Computed values

compound	symmetry	case	theory	remark	result	experiment
intermetallic CoFePt2	I-4m2	-	AM05	not the ground state	average volume per atom 13.0 Å3/atom	-
intermetallic Nb5Ni	Cmmm	+1% equibiaxial strain in (001)	DFT (PBEsol)	-	density of states within about 0.2 eV of the Fermi energy 1.006 states/eV per atom; strain energy per atom 2.902 meV atom⁻¹; mean in-plane stress σ∥ (positive = tensile) 2.686 GPa	-
SrHg	Pm-3m	-	DFT (PBEsol)	-	C44 21.84 GPa; VRH Poisson's ratio 0.256; vL (polycrystal) 2.752 km/s; vt (polycrystal) 1.575 km/s; Debye temperature ΘD from the average sound velocity 167.4 K	-
SnPbGeSi	I212121	-	hybrid DFT (HSE06)	-	density of states within about 0.4 eV of the Fermi energy 0.068 states/eV per atom	-
strontium calcium ruthenium sulfide Sr2CaRuS6	I4/m	-	hybrid DFT (HSE06)	-	lowest Γ-point phonon frequency excluding acoustic modes (imaginary reported as negative) -60.11 cm⁻¹	-
SrCa3Ge2O8	Pm	-	DFT (PBEsol)	-	lowest Γ-point phonon frequency excluding acoustic modes (imaginary reported as negative) 23.43 cm⁻¹; relative permittivity εr (electronic contribution, averaged over directions) 4.059; directionally averaged long-wavelength refractive index 2.015	-
scandium indium zinc selenide ScInZnSe3	Cmcm	-1% equibiaxial strain in (010)	DFT (r2SCAN)	-	largest Se–ligand distance in the first coordination shell 2.760 angstrom; strain component in the direction normal to (010) 0.831 %	-
intermetallic VCo3	Pm-3m	-	DFT (LDA)	-	average volume per atom 10.1 Å3/atom	VCo3 (P6/mmm): volume 11.21 Å³/atom (diffraction)